PBE+D3 run on rock salt InTe, at 1.5 GPa (remark: without LO-TO splitting) finished: maximum zone-center phonon frequency (no LO-TO splitting) = 91 1/cm
LDA run on CdSiBi2 (P3m1) (remark: without LO-TO splitting) finished: maximum zone-center phonon frequency (no LO-TO splitting) = 309 1/cm
SevenNet-l3i5 (machine-learned potential) run on Ca3SnNb2O9 (P-3m1) (remark: without LO-TO splitting) finished: maximum zone-center phonon frequency (no LO-TO splitting) = 783 1/cm
GGA-PBEsol run on cubic NbC (remark: without LO-TO splitting) finished: maximum zone-center phonon frequency (no LO-TO splitting) = 544 1/cm [lab value: zone-centre TO phonon 17 THz (zone-centre optical mode, TO and LO not distinguished)]
SevenNet-0 (machine-learned potential) run on MoPAs (Cm) (remark: without LO-TO splitting) finished: maximum zone-center phonon frequency (no LO-TO splitting) = 336 1/cm
GGA-PBE run on LiMg6GaO8 (P4/mmm), +1% uniaxial strain along [110] (remark: without LO-TO splitting) finished: maximum zone-center phonon frequency (no LO-TO splitting) = 643 1/cm
AM05 run on ordered HgSe0.5Te0.5 (P3m1) (remark: without LO-TO splitting) finished: maximum zone-center phonon frequency (no LO-TO splitting) = 162 1/cm
SevenNet-0 (machine-learned potential) run on YLi3 (Fm-3m) (remark: without LO-TO splitting) finished: maximum zone-center phonon frequency (no LO-TO splitting) = 256 1/cm
PET-OMat-S (machine-learned potential) run on Co9Rh (Amm2) (remark: without LO-TO splitting) finished: maximum zone-center phonon frequency (no LO-TO splitting) = 260 1/cm
GGA-PBEsol run on half-Heusler TiCoAs (F-43m), at 2.5 GPa (remark: without LO-TO splitting) finished: maximum zone-center phonon frequency (no LO-TO splitting) = 302 1/cm
revPBE run on LiCrAsBr (P3m1) (remark: without LO-TO splitting) finished: maximum zone-center phonon frequency (no LO-TO splitting) = 305 1/cm
PET-MAD-S 1.6+D3(BJ) (machine-learned potential) run on trigonal Te (P3221), +1.6% biaxial strain in the (0001) plane, other dimensions held (remark: without LO-TO splitting) finished: maximum zone-center phonon frequency (no LO-TO splitting) = 137 1/cm [lab value: unstrained Te (crystalline tellurium, P3121): highest zone-centre phonon 142 cm⁻¹ (Raman scattering)]
bond-order (force field) run on ZnTe (P6422), +2.25% biaxial strain in the (0001) plane (remark: doubtful: it relaxed to a cell whose proportions differ from the given one's by over 8%; without LO-TO splitting) finished: maximum zone-center phonon frequency (no LO-TO splitting) = 247 1/cm [lab value: unstrained ZnTe (zinc blende, F-43m): highest zone-centre phonon 177 cm⁻¹ (single crystal, 300 K, off-resonance Raman)]
PET-MAD-S 1.6 (machine-learned potential) run on hexagonal close-packed Rh (remark: without LO-TO splitting) finished: maximum zone-center phonon frequency (no LO-TO splitting) = 236 1/cm
PET-OMat-S (machine-learned potential) run on BeSiN2 (P-6m2) (remark: without LO-TO splitting) finished: maximum zone-center phonon frequency (no LO-TO splitting) = 1015 1/cm
MACE-MPA-0 (machine-learned potential) run on SnHg3Se2Te2 (C2/m) (remark: without LO-TO splitting) finished: maximum zone-center phonon frequency (no LO-TO splitting) = 155 1/cm
GGA-PBEsol run on NiInSn (F-43m) (remark: without LO-TO splitting) finished: maximum zone-center phonon frequency (no LO-TO splitting) = 181 1/cm
GGA-PBE run on Ba2PbSnO6 (P4/mmm) (remark: without LO-TO splitting) finished: maximum zone-center phonon frequency (no LO-TO splitting) = 588 1/cm
Stillinger-Weber (force field) run on Cd2ZnS2Se (I-4m2) (remark: without LO-TO splitting) finished: maximum zone-center phonon frequency (no LO-TO splitting) = 433 1/cm
MACE-MPA-0 (machine-learned potential) run on La4P2Te3 (P-6m2) (remark: without LO-TO splitting) finished: maximum zone-center phonon frequency (no LO-TO splitting) = 170 1/cm
GGA-PBEsol run on MgZnSe2 (P3m1), +1.6% biaxial strain in the (0001) plane (remark: without LO-TO splitting) finished: maximum zone-center phonon frequency (no LO-TO splitting) = 286 1/cm
GFN1-xTB (tight binding) run on zinc-blende GaAs (F-43m), +1% uniaxial strain along [110] (remark: without LO-TO splitting) finished: maximum zone-center phonon frequency (no LO-TO splitting) = 213 1/cm [lab value: unstrained GaAs (F-43m): highest zone-centre phonon 269 cm⁻¹ (far-infrared ellipsometry)]
GGA-PBE run on β-NiAl, -0.5% biaxial strain in the (001) plane (remark: without LO-TO splitting) finished: maximum zone-center phonon frequency (no LO-TO splitting) = 292 1/cm
GFN1-xTB (tight binding) run on GaAl2PAs2 (I-4m2), +3% biaxial strain in the (001) plane, other dimensions held (remark: without LO-TO splitting) finished: maximum zone-center phonon frequency (no LO-TO splitting) = 348 1/cm
LDA run on Bi2Te2Se (R-3m) (remark: without LO-TO splitting) finished: maximum zone-center phonon frequency (no LO-TO splitting) = 153 1/cm [lab value: highest zone-centre phonon 157.7 cm⁻¹ (8 K, Raman scattering)]
r²SCAN run on AlBAs2 (R3m) (remark: without LO-TO splitting) finished: maximum zone-center phonon frequency (no LO-TO splitting) = 638 1/cm
LDA run on GaAlNAs (P3m1) (remark: doubtful: differences from other cells or methods may come from unequal k-meshes, smearings or other settings; without LO-TO splitting) finished: maximum zone-center phonon frequency (no LO-TO splitting) = 545 1/cm
PET-OMat-S (machine-learned potential) run on MoSi2-type AlAu2, on the lattice of MnAu2 (remark: without LO-TO splitting) finished: maximum zone-center phonon frequency (no LO-TO splitting) = 169 1/cm
PET-MAD-S 1.6 (machine-learned potential) run on YScAl2N4 (R-3m) (remark: without LO-TO splitting) finished: maximum zone-center phonon frequency (no LO-TO splitting) = 735 1/cm
GGA-PBEsol run on SnS (Pnma), -0.8% biaxial strain in the (010) plane (remark: without LO-TO splitting) finished: maximum zone-center phonon frequency (no LO-TO splitting) = 278 1/cm
GGA-PBEsol run on ScGa2AlO6 (R3) (remark: without LO-TO splitting) finished: maximum zone-center phonon frequency (no LO-TO splitting) = 673 1/cm
GGA-PBE run on ordered YSc0.5Al0.5N2 (R-3m) (remark: without LO-TO splitting) finished: maximum zone-center phonon frequency (no LO-TO splitting) = 627 1/cm